First-principles data

Task: estimate the PBE result for the (110) face of Si3C2Ge (C2221) (4.6 Å film).
Answer: ionization potential 4.21 eV

Q: What does PBE give for the (11-20) face of CaTiO2Te (P3m1) (7.3 Å film)?
A: The mean distance to the nearest neighbour is 2.106 Å, the distance between the film's outermost nuclei is 6.850 Å and the shortest distance between two atoms is 1.817 Å.

Task: estimate the PET-OMAD-S (machine-learned potential) result for TaWMo (Fmm2).
Answer: volume 16.1 Å³/atom

Task: estimate the PBEsol result for the (11-20) face of LiNbO3-type magnesium metasilicate (9.7 Å film).
Answer: surface energy 1.43 J/m2

Q: What does PET-OMat-S (machine-learned potential) give for Ge3Si7 (Imm2)?
A: The bulk modulus is 77 GPa.

Q: What does r2SCAN give for Se substituting for S in pyrite-type NiS2 (Pa-3) (1 in 16)?
A: The density of states within about 0.4 eV of the Fermi level is 0.699 states/eV per atom.

Task: estimate the PBEsol result for HfZr3Se8 (C222) (remark: doubtful: it includes the strain energy of another functional's geometry).
Answer: formation energy -1.19 eV/atom

Q: What does SevenNet-0 (machine-learned potential) give for Mg2GeSiN4 (Pc)?
A: The shear modulus (Hill average) is 83.06 GPa, the Young's modulus (Hill average) is 212.0 GPa, the Poisson's ratio (Hill average) is 0.276, the longitudinal speed of sound in a polycrystal is 8.491 km/s, the transverse speed of sound in a polycrystal is 4.720 km/s and the elastic Debye temperature is 694.7 K.

Task: estimate the PBEsol result for NbRuCuAl (Pmmm).
Answer: density of states within about 0.4 eV of the Fermi level 0.542 states/eV per atom

Task: estimate the PBE result for the (11-20) face of PtCoO2 (R-3m) (4.3 Å film).
Answer: work function 4.78 eV

Q: What does PBE give for N substituting for O in Cu2O (Pn-3m) (25% N)?
A: The calculated widest gap near the Fermi level is 0.692 eV and the calculated gap between filled and empty levels is 0.000 eV.
As measured, undoped Cu2O (Pn-3m) has a band gap of 2.0 eV (0 K).

Task: estimate the LDA result for the neutral oxygen interstitial in HfNbC2 (R-3m) (28-atom cell, from the pure elements) (remark: doubtful: it includes the strain energy of another functional's geometry).
Answer: formation energy 0.23 eV

Q: What does HSEsol give for the (0001) face of α-quartz germanium(IV) oxide (P3121) (7.7 Å film)?
A: The electron affinity is 5.42 eV.

Q: What does PBE give for the (11-20) face of CaAl2Si2 (P-3m1) (8.3 Å film)?
A: The electron affinity is 3.26 eV.

Task: estimate the RPBE result for the (100) face of SnGeO4 (Cmmm) (6.5 Å film).
Answer: electron affinity 6.88 eV

Task: estimate the HSE06 result for a neutral aluminum-on-phosphorus antisite (site 2 of 2) in Al8P4Sb3As (R3m) (32-atom cell) (remark: doubtful).
Answer: net spin moment of the cell 0.000 μB

Task: estimate the MACE-MPA-0 (machine-learned potential) result for V2MnCo (P4/mmm) (remark: without LO-TO splitting).
Answer: highest zone-center phonon 296 cm-1

Q: What does PBEsol give for SiGe (Cm)?
A: The lattice constant a is 13.03 Å, the lattice constant b is 3.931 Å and the lattice constant c is 5.554 Å.

Q: What does PBEsol give for a neutral indium-on-copper antisite in CuAgIn2S4 (P-4m2) (32-atom cell, from the pure elements) (remark: doubtful)?
A: The formation energy is 1.60 eV.

Task: estimate the HSE06 result for Te substituting for Se (next to 3 In) in InGaSe2 (R3m) (1 in 14).
Answer: calculated widest gap near the Fermi level 1.039 eV and calculated gap between filled and empty levels 1.039 eV

Task: estimate the r2SCAN result for the (11-20) surface of Pb3SSeTe (P3m1) (8.9 Å film).
Answer: calculated band gap 1.49 eV

Task: estimate the SevenNet-0 (machine-learned potential) result for In4GaSb2As3 (Cm).
Answer: volume 31.0 Å³/atom

Task: estimate the MACE-MPA-0 (machine-learned potential) result for Y2ScTl9 (P-3m1).
Answer: formation energy -0.20 eV/atom

Task: estimate the PBE result for BaCaRe2H18 (P-3m1).
Answer: density 4.557 g/cm³, mean distance to the nearest neighbour 1.784 Å, lattice constant a 5.070 Å, lattice constant c 9.298 Å, mean distance from Ca to its 18 nearest neighbours 2.644 Å and mean distance from Ba to its 18 nearest neighbours 2.831 Å

Q: What does r2SCAN give for Nb4S5Se3 (P3m1) (remark: doubtful: the average over energy may be far from the value at the Fermi level itself, and can even change the other way)?
A: The density of states within about 0.4 eV of the Fermi level is 0.673 states/eV per atom.

Q: What does PBEsol give for oxygen at the carbon position in HfWCGe (R3m) (1 in 7)?
A: The density of states within about 0.4 eV of the Fermi level is 0.496 states/eV per atom.

Q: What does LDA give for a neutral Mo vacancy (site 2 of 2) in Mo2Ta2S7Se (P3m1) (36-atom cell)?
A: The density of states within about 0.4 eV of the Fermi level is 0.408 states/eV per atom.

Q: What does WC give for the (10-10) face of wurtzite boron monophosphide (5.5 Å film) (remark: doubtful: it includes the strain energy of another functional's geometry)?
A: The surface energy is 1.68 J/m2.

Task: estimate the PBEsol result for the (110) face of beta-nickel monoaluminide (12.3 Å film).
Answer: work function 4.99 eV
Experiment gives the (110) surface of NiAl (Pm-3m) a work function of 4.81 eV (CsCl structure (B2), (110) face, photoemission low-energy cutoff).

Task: estimate the LDA result for the (010) face of GeSiO4 (Cmmm) (9.3 Å film) (remark: doubtful: it includes the strain energy of another functional's geometry).
Answer: surface energy 1.47 J/m2

Task: estimate the PBEsol result for the (010) surface of ScMnNi2P2 (Pmc21) (13.7 Å film).
Answer: magnetic moment 0.49 μB/atom

Task: estimate the HSE06@PBE result for WMoSeTe3 (Pm).
Answer: calculated band gap 1.14 eV